We ran HSE06+D3(BJ) on trigonal Hf2SSe2Te in P3m1 and found that its E_f is -1.5 eV atom⁻¹. We ran LDA+SOC on Sn3BiSbSe6 in P312 and found that its calculated electronic band gap is 0.0 eV. We ran r²SCAN+D3(BJ) on orthorhombic ordered Zr3Se1.5S0.5 in Amm2 and found that its mean nearest-neighbour (NN) distance of sulfur for a coordination number of 5 is 2.651 Å. Measurements on Zr3N4 (I-43d) find a volume of 10.94 Å³/atom (diffraction). When c-trizirconium tetranitride in I-43d is calculated with PET-OMat-S (machine-learned potential), the mean atomic volume is 11 Å^3/atom. We ran DFT-r2SCAN on Pb4S2SeTe in Cm and found that its lowest zone-center optical phonon frequency (negative if imaginary) is -28.53 cm-1. When orthorhombic Ge5Si2C in Cmm2 is calculated with DFT-HSE06, the lowest zone-center optical phonon frequency (negative if imaginary) is 95.91 cm-1. When tetragonal lithium tetrabromozincate (Li2ZnBr4) in P-42m is calculated with PBEsol+U+D3(BJ)-ATM, the harmonic average of the effective mass of holes over crystal directions is 1.088 mₑ, the arithmetic mean of the Voigt and Reuss shear moduli is 6.87 GPa, the Young's modulus (Voigt–Reuss–Hill average) is 18.36 GPa, the elastic constant C11 is 24.12 GPa and the elastic constant C12 is 12.61 GPa. We ran DFT-PBEsol on trigonal Ga2AlSb3 in P31m (remark: without LO-TO splitting) and found that its highest Γ-point phonon frequency is 310 cm-1. We ran OFR2 on V5Ge in Cmmm and found that its calculated electronic band gap is 0.0 eV. As measured, ScNi5 (P6/mmm) has a volume of 12.34 Å³/atom (diffraction). We ran DFT-PBEsol on orthorhombic ScNi5 in Cmmm and found that its mean atomic volume is 12 Å^3/atom. We ran HSE06+D3 on orthorhombic bromine(I) chloride (BrCl) in Cmcm (+0.5% biaxial strain in the (100) plane) and found that its a is 6.948 Å, its b-axis length is 4.948 Å, its cell length c is 7.681 Å, its ρ_calc is 2.901 g/cc, its average nearest-neighbor distance is 2.373 Å and its distance from chlorine to the closest atom in its first coordination shell is 2.373 Å. We ran MACE-MPA-0 (machine-learned potential) on rhombohedral In3B2NAs4 in R3m and found that its lowest zone-center optical phonon frequency (negative if imaginary) is 30.35 cm-1.